First-principles data

compound; symmetry; case; lab value; functional; remark; result
TaNbV2O10; P4; -; -; SevenNet-0 (machine-learned potential); -; "Voigt–Reuss–Hill shear modulus 40.46 GPa; Hill-averaged Young's modulus 105.7 GPa; elastic constant C11 192.7 GPa; elastic constant C12 60.16 GPa; elastic constant C13 56.61 GPa; elastic constant C33 112.1 GPa"
LiGaS₂; Pna2₁; -; volume 20.01 Å³/atom (diffraction); DFT-PBEsol; -; volume 20.2 Å^3/atom
InGa₅S₆; Cm; -; -; r²SCAN+rVV10; -; theoretical bandgap energy 1.88 eV
3C-SiC; -; -; band gap 2.36 eV (3C, 300 K); DFT-PBEsol; -; theoretical bandgap energy 1.24 eV
LiMgF2; P4/mmm; at 10 GPa; -; PET-OMAD-S (machine-learned potential); -; "Voigt–Reuss–Hill shear modulus 24.53 GPa; Hill-averaged Young's modulus 66.93 GPa; elastic constant C11 204.6 GPa; elastic constant C12 80.59 GPa; elastic constant C13 40.40 GPa; elastic constant C33 88.94 GPa"
MgSc2Si2O8; P-3c1; -; -; MACE-MPA-0 (machine-learned potential); without LO-TO splitting; maximum zone-center phonon frequency (no LO-TO splitting) 1062 1/cm
ordered CuAl₀.₅Ga₀.₅O₂; P3̄m1; -; -; DFT-PBE; -; "wavenumber of the lowest-lying optical phonon at the Brillouin zone centre (negative if imaginary) 61.78 1/cm; one-third of the trace of the high-frequency dielectric tensor 5.643"
GeHf₂O₆; C222; -; -; DFT (r2SCAN); doubtful; directional harmonic mean hole mass ⟨1/m_h*⟩⁻¹ 2.763 mₑ
Mn₂NiAg; P4/mmm; -; -; DFT-PBE; -; "a 2.871 Å; cell parameter along the c axis 7.035 Å; mass per unit volume 7.914 g/cc; ⟨d_NN⟩ 2.614 Å"
PdNiSi; P6̄2m; -; -; DFT-PBEsol; -; volume 12.3 Å^3/atom
CrAl₂; P6/mmm; -; -; RPBE; -; theoretical bandgap energy 0.00 eV
ordered Ga₀.₅Al₀.₅; Aem2; -; -; MACE-MPA-0 (machine-learned potential); -; volume 19.8 Å^3/atom
ZrPtS₂Te₂; Cm; -; -; DFT-PBE; -; volume 25.8 Å^3/atom
RbSr3AsSe2; P4/mmm; -3% biaxial strain in the (001) plane; -; DFT (r2SCAN); -; volume 35.1 Å^3/atom
B2 RuZr; Pm3̄m; -; -; revPBE; -; theoretical bandgap energy 0.00 eV
InAlO₃; R32; uniaxial strain ∥ [11̄00]: +2.25%, transverse dimensions constant; -; DFT (LDA); doubtful; directional harmonic mean hole mass ⟨1/m_h*⟩⁻¹ 1.681 mₑ
PdNiGeSi; Pmn2₁; -; -; DFT-PBEsol; -; volume 13.9 Å^3/atom
Sr₂ZrNbO₆; P4/mmm; -; -; DFT-PBE; -; mean density of states in a window of roughly ±0.2 eV centred on E_F 0.230 states/eV per atom
ordered Zr₀.₈Hf₀.₂Se₂; Immm; -; -; DFT (r2SCAN); -; theoretical bandgap energy 0.00 eV
Sb₂Se₂Te; R3m; (0001) in-plane biaxial strain of +2%; -; PBE+D3(BJ); -; out-of-plane strain normal to (0001) -2.185 %
auricupride (AuCu₃); -; (001) in-plane biaxial strain of -1.6%; -; PET-OMat-S (machine-learned potential); -; "strain energy 2.889 meV per atom; half-trace of the in-plane stress tensor (compression negative) -2.271 GPa"
Al₂NP; P3m1; P = 20 GPa; -; DFT-PBE; -; wavenumber of the lowest-lying optical phonon at the Brillouin zone centre (negative if imaginary) 27.45 1/cm
TiTaSiGe; Pmmm; (001) in-plane biaxial strain of +1%; -; DFT (r2SCAN); -; volume 15.9 Å^3/atom
anatase-type ZrO2; I41/amd; -1% biaxial strain in the (110) plane; ZrO2 (phase not stated): static permittivity 25 (gate dielectric); DFT-PBEsol; -; static ε_r 15.5
rock-salt SrSe; Fm3̄m; +2.4% strain applied along the [001] axis; unstrained SrSe (Fm-3m): volume 30.23 Å³/atom (diffraction); SevenNet-0 (machine-learned potential); -; volume 31.8 Å^3/atom
wurtzite InP; P6₃mc; (0001) in-plane biaxial strain of +1%; unstrained InP (zinc blende (B3), F-43m): highest zone-centre phonon 306.9 cm⁻¹ (confocal micro-Raman); PBE+D3(BJ); without LO-TO splitting; maximum zone-center phonon frequency (no LO-TO splitting) 323 1/cm
ordered Si₀.₅Ge₀.₅; P3m1; +1.5% strain applied along the [0001] axis; -; GFN1-xTB (tight binding); -; wavenumber of the lowest-lying optical phonon at the Brillouin zone centre (negative if imaginary) 38.86 1/cm
ordered GaSe₀.₅S₀.₅; P6̄m2; -1% strain applied along the [11̄00] axis; -; revPBE+D3(BJ); -; electron band mass 0.18 mₑ
MoVS2Se2; P3m1; +3% biaxial strain in the (0001) plane; -; DFT (LDA); -; maximum site-projected spin moment 0.765 μB
TiSi4C5; R3m; -; -; DFT (LDA); without LO-TO splitting; maximum zone-center phonon frequency (no LO-TO splitting) 897 1/cm
Sr₂TiNbO₆; P4/mmm; -; -; PW91; -; mean density of states in a window of roughly ±0.2 eV centred on E_F 0.208 states/eV per atom
AlSr₂VO₆; P4/mmm; -; -; DFT-PBEsol; -; mean density of states in a window of roughly ±0.2 eV centred on E_F 0.085 states/eV per atom